Crystal; Symmetry; System; Theory; Remark; Result; measured
NaLiSiH6; F-43m; +0.5% uniaxial strain along [111]; PET-OMAD-S (machine-learned potential); without LO-TO splitting; highest zone-center phonon frequency 1861 cm⁻¹; -
ordered PbTi0.5Hf0.5O3; No. 123; -; LDA; -; hole mass (harmonic mean over directions) 0.407 m_e; -
MgZnGe2O6; R3; -; PW91; doubtful: it includes the strain energy of another functional's geometry; formation energy -1.87 eV per atom; -
HfSSe; No. 10; -; HSE06; -; computed band gap 1.17 eV; -
BN2Sc; No. 187; -; rev-vdW-DF2; -; "density 2.293 g/cm³; mean distance to the nearest neighbour 1.828 Å; lattice constant a 3.165 Å; lattice constant c 6.993 Å; mean distance from the Sc site to its 3 nearest neighbours 1.828 Å"; -
LaLuAl2O6; P4/mmm; -; MACE-MPA-0+D3(BJ) (machine-learned potential); -; "shear modulus (Hill average) 130.4 GPa; Young's modulus (Hill average) 321.8 GPa; elastic constant C11 348.4 GPa; elastic constant C12 134.8 GPa; elastic constant C13 119.7 GPa; elastic constant C33 368.1 GPa"; -
33R-CSi; -; uniaxial ε_[1-100] = -3%, ε⊥ = 0; EDIP (force field); -; "energy relative to the unstrained cell 13.15 meV/atom; uniaxial stress, positive in tension -13.74 GPa"; -
HfPtSi; No. 62; +1.5% (001) biaxial strain, out-of-plane dimension fixed; GGA-PBEsol; -; lowest optical phonon at the zone centre (negative if imaginary) 68.22 cm⁻¹; -
ordered Ta0.75Nb0.25C; No. 12; uniaxial ε_[010] = +1.6%, ε⊥ = 0; LDA; -; density of states within about 0.2 eV of the Fermi level 0.349 states/eV per atom; -
ordered In0.5Ga0.5S0.25Se0.75; No. 156; -; r2SCAN+D3(BJ); -; formation energy -0.66 eV per atom; -
ScBi2FeO6; R3; -; SevenNet-0 (machine-learned potential); -; "elastic constant C44 37.65 GPa; Poisson's ratio (Hill average) 0.286; longitudinal speed of sound in a polycrystal 4.174 km/s; transverse speed of sound in a polycrystal 2.284 km/s; elastic Debye temperature 318.8 K"; -
ordered GeS0.25Se0.75; No. 6; -1% isotropic strain within the (001) plane; GLLB-SC; -; computed smallest direct gap 1.402 eV; -
α-N4Si3; -; +2% (0001) biaxial strain, out-of-plane dimension fixed; GFN1-xTB (tight binding); -; "energy relative to the unstrained cell 11.93 meV/atom; mean in-plane stress, positive in tension 8.155 GPa"; -
β-O3Sb2; -; -; GGA-PBEsol; -; volume 16.5 Å³ per atom; volume 16.50 Å³/atom (diffraction)
ordered W0.5Mo0.5; No. 38; -1.5% uniaxial deformation along [010]; GGA-PBEsol; -; computed band gap 0.00 eV; -
ordered Ga0.625Al0.375Se; No. 156; +2% (0001) biaxial strain, out-of-plane dimension fixed; r2SCAN+D3(BJ); -; "hole mass (harmonic mean over directions) 0.425 m_e; energy relative to the unstrained cell 7.655 meV/atom; mean in-plane stress, positive in tension 2.384 GPa"; -